DFT results

Compound; Space group; System; experimental value; Theory; Result
Cu₃SbS₄; I-43m, cubic; -; -; rSCAN; hole eff. mass (directional harmonic avg.) 1.493 m_e
Al₄SbN₃; Cm, monoclinic; -; -; GGA-PBEsol; average volume per atom 15 A^3/atom
NaBiO₂; C2/c, monoclinic; -; a = 7.392, b = 7.255, c = 5.882 Å (diffraction, on the paper's own axes); GGA-PBE; "mass density 6.789 g/cc; mean nearest-neighbour distance 2.213 Å; lattice parameter a 7.370 Å; cell length b 7.335 Å; c-axis lattice parameter 5.979 Å; angle β between the conventional lattice vectors a and c 127.0 °"
molybdenum(IV) oxide; -; sheet, +4% in-plane biaxial strain; -; GGA-PBE; IP 6.4 eV